We ran HSE12s on Cr4InTe8 (space group F-43m) (spins up-up-down-down) and found that its net magnetization is 0.00 μB/atom.

When Pd2Co2Ir (space group P4/n, No. 85) is calculated with r²SCAN, the net magnetization is 1.08 μB/atom.

We ran MS1 on CrAgBaTe3 (space group P2_1/m, No. 11) (spins alternating (010) planes) and found that its net magnetization is 0.00 μB/atom.

When Sn2CuCo9 (space group P-3m1, No. 164) is calculated with HSE, the net magnetization is 1.38 μB/atom.

We ran GGA-PBEsol on CoIrSc2 (space group P4/mmm, No. 123) and found that its net magnetization is 0.06 μB/atom.

We ran DFT-LDA on Pd6CoFe (space group P4/mmm, No. 123) (at 5 GPa) and found that its net magnetization is 0.85 μB/atom.

When CuC4N6 (space group P4_2/mnm, No. 136) is calculated with SCAN+rVV10, the net magnetization is 0.09 μB/atom.

We ran MGGAC on PtCo5MoTa (space group P4/mmm, No. 123) (on the lattice of TaMoCo5Ni) and found that its net magnetization is 0.26 μB/atom.

We ran HSE on InAlCo2O8 (space group P-1, No. 2) (on the lattice of Ir2AlInO8) and found that its net magnetization is 0.33 μB/atom.

When VTe5 (space group Cmcm) is calculated with r²SCAN, the net magnetization is 0.17 μB/atom.

When MnGeSe4 (space group P2/m, No. 10) (spins ferromagnetic) is calculated with DFT-LDA, the net magnetization is 0.43 μB/atom.

When Ba2PVN4 (space group P4mm) is calculated with WC, the net magnetization is 0.10 μB/atom.

When HfZrCo4 (space group P-3m1) is calculated with GGA-PBEsol, the net magnetization is 0.31 μB/atom.

When Ir3Ag2Co2 (space group Cm, No. 8) (-1.6% biaxial strain in the (001) plane) is calculated with HISS, the net magnetization is 0.85 μB/atom.

We ran r2SCAN-L on MnCaBaO4 (space group I4mm, No. 107) and found that its net magnetization is 0.00 μB/atom.

When D023 Pd3Mn (space group I4/mmm, No. 139) is calculated with PBEsol+SOC (remark: not the ground state), the net magnetization is 1.14 μB/atom.

When Fe3Se4 (space group C2/m, No. 12) is calculated with WC, the net magnetization is 0.41 μB/atom. Experimentally, it has a saturation moment per atom of 0.1286 μB (powder, experimental value quoted from Lambert-Andron 1969).

When Mn2Ge (space group P6_3/mmc, No. 194) (spins ferromagnetic) is calculated with PBEsol+SOC, the net magnetization is 1.35 μB/atom.

We ran GGA-PBEsol on Li2MnSnSe4 (space group I-4) (-1.5% biaxial strain in the (110) plane) and found that its net magnetization is 0.00 μB/atom.

We ran optPBE-vdW on thortveitite-type Mn2As2O7 (spins ferromagnetic) and found that its net magnetization is 0.91 μB/atom.

When Ni5Fe2Co (space group Cmmm, No. 65) is calculated with r²SCAN, the net magnetization is 1.39 μB/atom.

We ran r2SCAN+rVV10 on FeNaSb2O6 (space group R3, No. 146) (remark: not the ground state) and found that its net magnetization is 0.50 μB/atom.

When CuCo5Nb6 (space group Immm, No. 71) is calculated with r²SCAN, the net magnetization is 0.78 μB/atom.

When CaFe7O12 (space group Im-3) (on the lattice of CaZn7O12) is calculated with HSE, the net magnetization is 1.40 μB/atom.